When K3BrI2 [Imm2, no. 44] is calculated with B3PW91, the computed smallest direct gap is 5.413 eV.
We ran DSH on SnNa2MgSe4 [I-4, no. 82] and found that its computed smallest direct gap is 3.464 eV.
When Nb2Mg4Se9 [P63/m, no. 176] is calculated with LAK, the computed smallest direct gap is 1.561 eV.
When H-type lanthanum disilicate (+0.8% uniaxial strain parallel to [010]) is calculated with HSE06 hybrid DFT, the computed smallest direct gap is 6.861 eV.
When Hg3SnS4 [P-43m, no. 215] is calculated with r2SCAN meta-GGA, the computed smallest direct gap is 1.161 eV.
We ran HSE06 hybrid DFT on Sr2LuBiO6 [C2/m] (+1.6% biaxial strain in the (010) plane, other dimensions held) and found that its computed smallest direct gap is 3.694 eV, its energy relative to the unstrained cell is 6.788 meV/atom and its mean in-plane stress, positive in tension is 4.913 GPa.
We ran r2SCAN meta-GGA on Mg5SSeTe3 [R3m, no. 160] and found that its computed smallest direct gap is 2.305 eV.
When AlInSe2 [Cm, no. 8] is calculated with DFT-LDA, the computed smallest direct gap is 0.971 eV.
When BiCN2F [Cmcm, no. 63] is calculated with M05-2X, the computed smallest direct gap is 5.002 eV.
When TiSiO4 [F-43m] is calculated with GW (G0W0 from HSE06), the computed smallest direct gap is 7.871 eV.
When AgHF2 [P63/mmc] (+2.4% biaxial strain in the (0001) plane) is calculated with HSE06 hybrid DFT, the computed smallest direct gap is 3.728 eV, the hole mass (harmonic mean over directions) is 4.522 m_e, the energy relative to the unstrained cell is 1.769 meV/atom and the mean in-plane stress, positive in tension is 0.815 GPa.
We ran HSEsol on C6N6O3 [P21/c] (at 4 GPa) and found that its computed smallest direct gap is 4.800 eV.
We ran HISS on zinc tin antimonide (ZnSnSb2) [I-42d, no. 122] (+1.5% uniaxial strain parallel to [100]) and found that its computed smallest direct gap is 0.833 eV, its energy relative to the unstrained cell is 1.232 meV/atom and its uniaxial stress, positive in tension is 0.853 GPa. In the lab, unstrained ZnSnSb2 (chalcopyrite, I-42d) shows a band gap of 0.4 eV (298 K).
We ran HSE06 hybrid DFT on Ga5B2P4Sb3 [R3m] and found that its computed smallest direct gap is 0.354 eV.
We ran HSE06 hybrid DFT on chalcopyrite silver gallium sulfide [I-42d, no. 122] (-0.8% biaxial strain parallel to (100)) and found that its computed smallest direct gap is 2.296 eV, its hole mass (harmonic mean over directions) is 0.569 m_e, its energy relative to the unstrained cell is 0.689 meV/atom and its mean in-plane stress, positive in tension is -0.544 GPa. Experiment gives unstrained AgGaS2 (I-42d) a band gap of 2.73 eV (direct).
We ran r2SCAN meta-GGA on Mg8SeTe7 [Pmm2, no. 25] and found that its computed smallest direct gap is 2.831 eV.
We ran GW (G0W0 from PBE) on strontium gallate (SrGa2O4) [Pnma, no. 62] (using the CaGa2O4 cell parameters) and found that its computed smallest direct gap is 5.223 eV.
We ran SCAN0 on carbon monoxide (CO) [Pnma, no. 62] (at 0.5 gigapascals) and found that its computed smallest direct gap is 8.578 eV.
When chalcopyrite MgSiP2 [I-42d] (+1% uniaxial strain along [100]) is calculated with MVS, the computed smallest direct gap is 1.777 eV. In experiments on unstrained MgSiP2 (I-42d), the band gap is 2.2 eV.
When Pb4H8N2S2 [C2/c] is calculated with r2SCAN+rVV10+SOC, the computed smallest direct gap is 2.082 eV.
We ran DD-r2SCANH on rock-salt thallium chloride and found that its computed smallest direct gap is 3.634 eV. Experimentally, TlCl (Pm-3m) has a smallest direct gap of 3.42 eV.
We ran GW (G0W0 from r2SCAN) on Al3GaMg2O8 [R3m, no. 160] (+2.4% biaxial strain parallel to (10-10)) and found that its computed smallest direct gap is 6.051 eV.
When Cd4PbSe5 [Imm2, no. 44] (-1.5% uniaxial strain parallel to [001]) is calculated with HSE06 hybrid DFT, the computed smallest direct gap is 2.205 eV, the energy relative to the unstrained cell is 0.445 meV/atom and the uniaxial stress, positive in tension is -0.267 GPa.
When CaMgMo2N6 [P1] (-1% biaxial strain in the (010) plane) is calculated with HSE06@PBE, the computed smallest direct gap is 1.093 eV.
When Cd2BeTe3 [Cmc21, no. 36] (using the BeHg2Te3 cell parameters) is calculated with HSE06 hybrid DFT, the computed smallest direct gap is 2.229 eV and the median energy of the optical transitions is 5.159 eV.
We ran DD-RSH-CAM on copper(I) dicyanamide (CuC2N3) [Cmcm, no. 63] (+3.6% [001]/[100] shear strain) and found that its computed smallest direct gap is 4.908 eV and its median energy of the optical transitions is 8.481 eV.
When carbon dioxide (CO2) [R-3m, no. 166] is calculated with DD-PBE0, the computed smallest direct gap is 12.79 eV.
We ran RS-DDH on wurtzite indium phosphide [P63mc, no. 186] (+1.5% [0001]/[1-100] shear strain) and found that its computed smallest direct gap is 1.202 eV. Experimentally, InP (P63mc) has a band gap of 1.42 eV (nanostructure, 300 K, photoluminescence).
We ran HSE06 hybrid DFT on Ga2AlAs3 [Cmc21] (-1.5% uniaxial strain along [100], other dimensions held) and found that its computed smallest direct gap is 1.836 eV, its energy relative to the unstrained cell is 2.470 meV/atom and its uniaxial stress, positive in tension is -2.226 GPa.
We ran DFT (PBEsol) on lead zinc tungstate (Pb2ZnWO6) [I4/m, no. 87] and found that its computed smallest direct gap is 2.480 eV.
We ran HISS on Ga2PAs [Cm, no. 8] (+2% biaxial strain parallel to (010)) and found that its computed smallest direct gap is 2.001 eV. In the lab, GaP0.5As0.5 (alloy, F-43m) shows a smallest direct gap of 2.04 eV (polycrystal, 1e+17 carriers per cm³, 300 K, electroreflectance).
We ran r2SCAN+rVV10 on C14N2H6SeS [P1] (at 1.5 GPa) and found that its computed smallest direct gap is 1.699 eV.